Computed values

Q: What does r2SCAN meta-GGA give for ordered Cd0.8Zn0.2Te [I-4m2, No. 119]?
A: The volume is 34 Å3/atom.

Task: estimate the r2SCAN+D3(BJ)-ATM result for In4AsPSb2 [I-4, No. 82] (-1% uniaxial strain parallel to [001]).
Answer: volume 30 Å3/atom

Q: What does r2SCAN+D3(BJ) give for TaS2H [R3m]?
A: The volume is 15 Å3/atom.

Q: What does BEEF-vdW give for WGe2 [I4/mmm]?
A: The volume is 15 Å3/atom.

Q: What does SevenNet-l3i5+D3(BJ) (machine-learned potential) give for LuOBr [P4/nmm, No. 129]?
A: The volume is 19 Å3/atom.
As measured, it has a volume of 19.73 Å³/atom (293 K, diffraction).

Q: What does MACE-MPA-0 (machine-learned potential) give for ordered Ga0.75Al0.25N [Cm, No. 8]?
A: The volume is 12 Å3/atom.

Task: estimate the HSE06 hybrid DFT result for RhIr [P-3m1, No. 164].
Answer: volume 14 Å3/atom

Task: estimate the DFT-LDA result for Ba2ZrGeO6 [Fm-3m, No. 225].
Answer: volume 13 Å3/atom

Task: estimate the TM result for CaZrN2 [R-3m, No. 166] (P = 4 GPa).
Answer: volume 13 Å3/atom

Q: What does r2SCAN meta-GGA give for In3GaP3Sb [R3m, No. 160]?
A: The volume is 26 Å3/atom.

Task: estimate the BEEF-vdW result for TiRuCoGa [F-43m] (at 8 GPa).
Answer: volume 13 Å3/atom

Task: estimate the rev-vdW-DF2 result for tetragonal WO3 [P4/nmm, No. 129].
Answer: volume 14 Å3/atom
Experiment gives WO3 (P4/nmm) a volume of 13.83 Å³/atom (diffraction).

Q: What does BLYP give for Mg2CdZnO4 [P-4m2, No. 115] (+1% uniaxial strain parallel to [001])?
A: The volume is 14 Å3/atom.

Q: What does WC give for Al2Ga2N2PAs [Fmm2]?
A: The volume is 16 Å3/atom.

Task: estimate the OFR2 result for KSrHf2O6 [P4/mmm, No. 123].
Answer: volume 14 Å3/atom

Q: What does HSE06 hybrid DFT give for CaRhAl5 [P4/mmm, No. 123]?
A: The volume is 18 Å3/atom.